Simulation summary

## In3Al2As5 (I-4m2), on the lattice of In3Al2P5
HSE results
theoretical smallest direct gap: 1.665 eV

## Ge7Sn (Cm)
HSE results
volume: 24 Å³/atom

## ZnB2GeO6 (R-3)
r²SCAN results
electron effective mass: 0.60 m_e

## KSe8 (I4/mmm)
mBEEF results
volume: 37 Å³/atom

## Ti2PtRuSi2 (Pmn21)
MACE-MPA-0 (machine-learned potential) results
shear modulus (Hill average): 74.49 GPa
Young's modulus (Hill average): 198.0 GPa
Poisson's ratio (Hill average): 0.329
longitudinal speed of sound in a polycrystal: 5.913 km/s
transverse speed of sound in a polycrystal: 2.986 km/s
elastic Debye temperature: 405.6 K

## Ca2PCl (R-3m)
PET-OMAD-S (machine-learned potential) results
bulk modulus: 37 GPa

## GaAl4P5 (I-4), -0.8% biaxial strain in the (001) plane
PET-OMAD-S+D3(BJ) (machine-learned potential) results
mean lattice thermal conductivity at 300 K: 34.16 W/(m K)
lattice thermal conductivity across the c axis at 300 K: 34.67 W/(m K)
lattice thermal conductivity along the c axis at 300 K: 33.14 W/(m K)
mean lattice thermal conductivity at 300 K with a single isotope of each element: 34.70 W/(m K)

## LiCu3TiTe4 (P-43m), (111) plane strained biaxially by +4.5%
PET-MAD-S 1.6 (machine-learned potential) results
energy relative to the unstrained cell: 18.95 meV/atom
mean in-plane stress, positive in tension: 2.698 GPa

## Hg7S6Se (R3m)
GGA-PBEsol results
formation energy: -0.2 eV/atom

## TiV3 (P4/mmm)
HSE results
density of states within about 0.2 eV of the Fermi level: 1.351 states/eV per atom
mean Fermi velocity: 4.202 10⁵ m/s

## SrPd2SiP (I4mm)
GGA-PBEsol results
density of states within about 0.2 eV of the Fermi level: 0.444 states/eV per atom
shear modulus (Hill average): 52.39 GPa
Young's modulus (Hill average): 136.4 GPa
elastic constant C11: 184.1 GPa
elastic constant C12: 54.42 GPa
elastic constant C13: 93.71 GPa

## LiRhSe2 (R3m)
PET-MAD-S 1.6+D3(BJ) (machine-learned potential) results
lowest optical phonon at the zone centre (negative if imaginary): 151.2 cm⁻¹

## Ba4GeS5 (I4)
r²SCAN results
volume: 31 Å³/atom

## RbScZnBr3Cl3 (P1)
r²SCAN results
remark: doubtful
electron effective mass: 1.79 m_e

## AgCNS (Pnnm)
HSE results
theoretical band gap: 3.5 eV
experiment: AgCNS (C2/c): band gap = 3.4 eV (powder, nanostructure, diffuse reflectance)

## Cs2ZrBr5Cl (Cm)
r²SCAN results
density: 4.088 g/cm³
mean distance to the nearest neighbour: 2.859 Å
lattice constant a: 13.21 Å
lattice constant b: 7.666 Å
lattice constant c: 6.356 Å
β of the conventional cell: 90.00 °